Crystal & Symmetry & System & measured & Functional & Remark & Result \\
\hline
WC-type zirconium monotelluride & - & - & - & DFT-PBEsol & - & calculated energy gap 0.0 eV \\
ZnWO4 & P2/c & (001) surface, 4.9 Å film & - & optB88-vdW & - & valence band maximum below the vacuum level 8.1 eV \\
Ba2ZrSnO6 & P4/mmm & N substituting for O (next to 2 Sn), 8.33% N & - & mBJ & - & total magnetic moment per cell 1 μ_B; highest spin magnetic moment among all atomic sites 0.679 μ_B \\
SnGe$_4$STe$_4$ & Cm & - & - & DFT (LDA) & doubtful: it includes the strain energy of another functional's geometry & heat of formation -0.1 eV/atom \\
LiOH (lithium hydroxide) & P4/nmm & free-standing 2D crystal, 1 layer thick & - & r²SCAN+D4 & doubtful: it includes the strain energy of another functional's geometry & heat of formation -1.7 eV/atom \\
Heusler TiFe2Sn & Fm-3m & - & - & DFT-PBEsol & doubtful & DOS near E$_F$ (about ±0.2 eV) 0.132 states/eV per atom \\
In$_6$AlAs$_7$ & I$\bar{4}$m2 & neutral As vacancy (VAs) (site 2 of 4), 28-atom cell, μ$_i$ = μ$_i$(pure element) & - & DFT-PBEsol & - & defect formation energy 2.1 eV \\
chalcopyrite zinc silicon arsenide (110) & I$\bar{4}$2d & 7.9 Å thick layer & - & DFT-PBE & - & valence band maximum below the vacuum level 5.1 eV \\
Ag$_3$Li$_3$Ga$_2$ & P$\bar{6}$m2 & Cd dopant on an Ag site (CdAg), 1/9 substitution & - & DFT-PBE & - & DOS near E$_F$ (about ±0.4 eV) 0.336 states/eV per atom \\
Ga$_2$NAs & R3m & neutral O in an interstitial position (O$_{i}$), 28-atom cell, μ$_i$ = μ$_i$(pure element) & - & SevenNet-0 (machine-learned potential) & - & defect formation energy -2.7 eV \\
Bi2Sb2Se3Te3 & - & neutral Te vacancy (next to 3 Sb) in a sheet, 20-atom cell & - & DFT-r2SCAN & doubtful & E$_{vac}$ − E$_{CBM}$ 4.7 eV \\
defect chalcopyrite zinc gallium telluride & - & - & band gap = 1.35 eV (defect chalcopyrite, 298 K, structure uncertain) & DFT-PBEsol & - & calculated energy gap 0.9 eV \\
hcp cobalt (0001) & - & 15.9 Å thick layer & work function = 5.2 eV (single crystal, (0001) face, angle-resolved photoemission) & DFT-PBEsol & - & E$_{vac}$ − E$_F$ 5.2 eV \\
RhPtAl$_2$ & P4/mmm & neutral Al on the Pt site (AlPt), 32-atom supercell at -2.25% equibiaxial strain parallel to (001), pure elements as reservoirs & - & DFT-PBEsol & - & defect formation energy 1.6 eV \\
K$_4$IBr$_2$Cl & I4/mmm & - & - & DFT-r2SCAN & - & bulk modulus K 18 GPa \\
Sc$_3$In$_2$GaN$_6$ & P2/m & - & - & DFT-PBEsol & - & mixing energy relative to ScInN$_2$ and ScGaN$_2$ in the P2/m structure 25.92 meV/atom \\
ScPdZn (100) & Cmcm & 4.3 Å thick layer & - & PET-MAD-S 1.6 (machine-learned potential) & - & E$_{surf}$ 1.5 J m-2 \\
MgSiN2 & R3m & (11-20) surface, 6.2 Å film & - & DFT-PBE & - & E$_{surf}$ 1.0 J m-2 \\
Nb (niobium) & - & (111) surface, 4.8 Å thick layer & work function = 4.37 eV (single crystal, (111) face, recommended from several methods) & optB88-vdW & - & E$_{vac}$ − E$_F$ 3.9 eV \\
HfZrCN & P3m1 & - & - & DFT-PBE & - & length of lattice vector a 3.216 Å; lattice parameter c 5.538 Å \\
SnSiO4 & Pmn21 & (100) surface, 5.9 Å film & - & DFT-r2SCAN & - & calculated lowest direct bandgap 1.987 eV \\
ordered Hf$_{0.75}$Zr$_{0.25}$O$_2$ & P$\bar{4}$2m & Y dopant on a Zr site (YZr), 1/4 substitution & - & DFT-PBEsol & doubtful: the moment doesn't fit the electron count, so bands are partly filled on this k-mesh & total magnetic moment per cell 0.779 μ_B; highest spin magnetic moment among all atomic sites 0.029 μ_B \\
FeB-type titanium monosilicide & - & Bi dopant on a Si site (BiSi), 25% Bi doping & - & DFT (LDA) & - & DOS near E$_F$ (about ±0.4 eV) 0.541 states/eV per atom \\
GeBi$_2$Te$_4$ & R$\bar{3}$m & - & volume = 29.61 Å³/atom (diffraction) & rVV10 & - & volume per atom 34 Å3/atom \\